DFT results

crystal & symmetry & system & method & volume [Å³/atom] & observed \\
\hline
bcc elemental potassium & - & at a pressure of 2 GPa & PBE+D3(BJ) & 52 & K (Im-3m) at ambient pressure: volume 71.77 Å³/atom (66 K, diffraction) \\
GaInSb$_{2}$ & C222 & - & MS2 & 25 & - \\